First-principles data

1. EuOCl (R-3m): r²SCAN lowest optical phonon frequency at Γ (imaginary shown as negative) 82.05 cm^-1
2. ordered Sn0.5Ge0.5Se0.5Te0.5 (P21/m): r2SCAN+rVV10 lowest optical phonon frequency at Γ (imaginary shown as negative) 29.67 cm^-1
3. Al2YLa (P4/mmm): HSE06 lowest optical phonon frequency at Γ (imaginary shown as negative) 95.85 cm^-1
4. Cu3Pt (C2/m): PBEsol lowest optical phonon frequency at Γ (imaginary shown as negative) 101.8 cm^-1
5. GaS (R-3m): rev-vdW-DF2 lowest optical phonon frequency at Γ (imaginary shown as negative) 73.40 cm^-1, direction-averaged lattice contribution to the thermal conductivity at room temperature 19.09 W/(m K), κph(300 K) perpendicular to the c axis 27.33 W/(m K), isotropic average of the lattice thermal conductivity tensor at room temperature in the absence of isotopic disorder 20.02 W/(m K); vs experimental value: GaS (P63/mmc): thermal conductivity 10 W/(m K) (single crystal, in the basal plane, 295 K, steady-state heat flow)
6. ordered In0.75Ga0.25N (P-43m): r²SCAN lowest optical phonon frequency at Γ (imaginary shown as negative) 121.1 cm^-1
7. Cu2KSbSe4 (I-42m): r²SCAN lowest optical phonon frequency at Γ (imaginary shown as negative) 21.99 cm^-1
8. ordered In0.25Ga0.75P0.75As0.25 (Amm2), +1% axial strain in the [001] direction: MACE-MPA-0+D3(BJ) (machine-learned potential) lowest optical phonon frequency at Γ (imaginary shown as negative) 62.69 cm^-1